DFT results

[PBE+U] Tl2MnF6 in P42/mnm: net magnetic moment = 0.48 μB per atom
[PET-OMAD-S+D3(BJ) (machine-learned potential)] ordered RuGe0.25Si0.75 in R3, No. 146: shear modulus (Hill average) = 97.50 GPa, Young's modulus (Hill average) = 253.8 GPa, elastic constant C11 = 356.9 GPa, elastic constant C12 = 151.0 GPa, elastic constant C13 = 133.2 GPa, elastic constant C33 = 369.1 GPa
[DFT (PBE)] MgGaAlO4 in Imma, +2% biaxial strain in the (001) plane: mean electron effective mass = 0.32 electron masses
[GFN1-xTB (tight binding)] ordered WS1.5Se0.5, ultrathin sheet: mean in-plane Young's modulus of the sheet = 111.7 N/m
[r2SCAN meta-GGA] GeSb2SeTe3, ultrathin sheet, +1.5% biaxial strain in its plane (remark: doubtful): ionization potential = 5.24 eV
[EAM (force field)] CoFe in Amm2, No. 38, -1.2% biaxial strain in the (100) plane: volume = 11.2 Å³ per atom [experimental value: unstrained CoFe (Pm-3m): volume = 11.66 Å³/atom (diffraction)]
[WC] Se in P3_121, No. 152, -1% uniaxial strain along [0001]: computed smallest direct gap = 0.546 eV [experimental value: unstrained Se (P3221): smallest direct gap = 1.95 eV (at an unstated temperature)]
[MACE-MPA-0+D3(BJ) (machine-learned potential)] Cs2Zn3N2S in P6/mmm: volume = 28.2 Å³ per atom
[SevenNet-l3i5 (machine-learned potential)] InAlO3 in R3, No. 146: bulk modulus = 154 GPa
[PBEsol+U] rutile NiF2 in P4_2/mnm, No. 136: largest spin moment on one atom = 1.822 μB [experimental value: ordered moment = 2 μB (rutile, for Ni)]
[vdW-DF-cx] Ta2VN3 in P-6, No. 174: computed band gap = 0.00 eV
[DFT (PBE)] IrPtNi2Si4 in Pm, +2% biaxial strain in the (100) plane, other dimensions held: mean distance to the nearest neighbour = 2.391 Å, shortest distance from Ir to its first shell of neighbours = 2.361 Å, longest distance from Ir to its first shell of neighbours = 2.934 Å